crystal  space group  case  theory  remark  result  observed
tetragonal Fe6PtPdIr2  P4mm  -  MACE-MPA-0 (machine-learned potential)  not the ground state  lowest optical-branch frequency at the BZ center (negative for an imaginary mode) 49.30 cm^-1  -
orthorhombic YbNiIn2  Cmcm  uniaxial strain ∥ [010]: -3%  r²SCAN  -  longest In–X distance (X = first-shell neighbor) 3.365 Å; mean ε_trans 0.838 %  -
Hf2TiAl3C2  P3m1  -  PET-OMat-S (machine-learned potential)  -  Voigt–Reuss–Hill shear modulus 28.67 GPa; modulus of elasticity (Hill average) 79.45 GPa; second-order elastic constant C11 259.1 GPa; second-order elastic constant C12 72.20 GPa; second-order elastic constant C13 68.04 GPa; second-order elastic constant C33 146.3 GPa  -
orthorhombic CuTiN2  Pnma  -  GGA-PBEsol  -  V/N 11 Å^3/atom  -
TiNbSn2As2  P4mm  -  r²SCAN  -  ΔEf -0.2 eV atom⁻¹  -
Y2Ru3Cu  R-3m  +1.2% biaxial strain in the (0001) plane  PET-MAD-S 1.6 (machine-learned potential)  -  strain energy 4.000 meV/atom; mean biaxial stress (tension positive) 3.026 GPa  -
tetragonal CaTaNO2  P4/mmm  -  GGA-PBEsol  -  V/N 13 Å^3/atom  -
monoclinic InGaAl8As4P6  Pm  +1.5% equibiaxial strain in (001)  GFN1-xTB (tight binding)  -  V/N 22 Å^3/atom  -
tetragonal Ti5Ru4Al  P4/mmm  -  BLYP  doubtful: it includes the strain energy of another functional's geometry  ΔEf -0.6 eV atom⁻¹  -
monoclinic W3MoGe2Si6  Pm  uniaxial strain ∥ [010]: +2%  AM05  -  average DOS within approximately ±0.4 eV of the Fermi level 0.158 states/eV per atom  -
Li2RhGa  F-43m  -2.4% biaxial strain in the (001) plane  GW (G0W0@PBEsol)  -  average DOS within approximately ±0.2 eV of the Fermi level 0.333 states/eV per atom; Fermi velocity averaged over the Fermi surface 7.564 10⁵ m/s  -
tetragonal La2Pd2Tl  P4/mbm  pressure: 3 GPa  GGA-PBEsol  -  V/N 23 Å^3/atom  -
orthorhombic Cr5Co  Cmmm  -  r²SCAN  doubtful  average DOS within approximately ±0.2 eV of the Fermi level 0.519 states/eV per atom; spin polarisation of the electronic states near the Fermi level 77.81 %; Voigt–Reuss–Hill shear modulus 117.3 GPa; modulus of elasticity (Hill average) 273.5 GPa; largest local spin magnetic moment μ_spin 2.510 μB; Poisson's ratio (Hill) 0.166  -
SbAlPAs  Cm  -  r²SCAN  -  D_calc 4.347 g cm⁻³; average distance from each atom to its closest neighbor 2.465 Å; unit cell dimension a 15.08 Å; cell length b 3.963 Å; unit cell dimension c 6.648 Å; lattice angle β of the conventional cell 101.6 °  -
Cr2Rh3  I4/mmm  +6.75% shear strain between [110] and [001]  PBEsol+DMFT  -  maximum long-time d-shell magnetic moment in the paramagnetic phase 0.628 μB; highest instantaneous on-site magnetic moment of the d electrons 2.205 μB; quasiparticle mass renormalisation 1.481  -
Ta4Hf5  P-3m1  -  HSE  without LO-TO splitting  highest-frequency Γ mode without LO–TO splitting 179 cm^-1  -
monoclinic LiAu5  P2/m  -  r²SCAN  doubtful: it includes the strain energy of another functional's geometry  ΔEf -0.2 eV atom⁻¹  -
tetragonal RuRhCo2Al4  I4/mmm  -1.5% equibiaxial strain in (001)  HSE  -  computed bandgap energy 0.0 eV  -
SnCd3Se4  I4/mmm  -3% biaxial strain in the (001) plane, other dimensions held  PET-MAD-S 1.6 (machine-learned potential)  -  strain energy 21.24 meV/atom; mean biaxial stress (tension positive) -5.159 GPa  -
cubic Hf3Ir  Pm-3n  -  r²SCAN  -  average DOS within approximately ±0.2 eV of the Fermi level 1.100 states/eV per atom  -
rhombohedral Sb2Te3 (antimony telluride)  R-3m  -  OFR2  -  average DOS within approximately ±0.2 eV of the Fermi level 0.292 states/eV per atom  -
L12 TiPd3  -  uniaxial strain ∥ [111]: -1.2%  rSCAN  -  computed bandgap energy 0.0 eV  -
orthorhombic CoAgCu6  Pmm2  -  GGA-PBEsol  -  ΔEf 0.1 eV atom⁻¹  -
C11H17NO3  P1  at 2 GPa  DD-RSH-CAM  -  computed Eg (direct) 7.619 eV  -
tetragonal Mn13CoIr2  P4/mmm  -  PBEsol+DMFT  -  computed bandgap energy 0.0 eV  -
Hf3Sc2In3  Immm  -  GGA-PBEsol  without LO-TO splitting  highest-frequency Γ mode without LO–TO splitting 256 cm^-1  -
Ag2VPO6  C2/m  -  GGA-PBEsol  -  V/N 12 Å^3/atom  volume = 12.33 Å³/atom (diffraction)
δ-GaSe  P63mc  +2.4% uniaxial strain along [1-100]  HSE06+D3  -  unit cell dimension a 3.823 Å; unit cell dimension c 32.52 Å; D_calc 4.870 g cm⁻³; average distance from each atom to its closest neighbor 2.456 Å; shortest center-to-vertex distance in the Se coordination polyhedron 2.461 Å; longest Se–X distance (X = first-shell neighbor) 2.481 Å  unstrained GaSe (4-layer polytype, P63mc): a = 3.755, c = 31.99 Å (crystal structure determination); unstrained GaSe (hexagonal (lamellar)): density = 5.01 g/cm³
orthorhombic Co2C (dicobalt carbide)  Pnnm  uniaxial strain ∥ [001]: -1.6%  r²SCAN  -  longest C–X distance (X = first-shell neighbor) 1.892 Å; mean ε_trans 0.522 %  -
monoclinic Cs4CdZnGe2  C2/m  -  r²SCAN  -  effective mass of electrons 0.52 m0  -
rhombohedral Y5P4Sb  R-3m  -1.5% equibiaxial strain in (10-10)  r²SCAN  -  unit cell dimension a 4.076 Å; unit cell dimension c 49.96 Å; D_calc 4.845 g cm⁻³; average distance from each atom to its closest neighbor 2.830 Å; shortest center-to-vertex distance in the Y coordination polyhedron 2.792 Å; longest Y–X distance (X = first-shell neighbor) 3.057 Å  -
tetragonal AgCo3Al4  P4/mmm  -  SCAN  -  computed bandgap energy 0.0 eV  -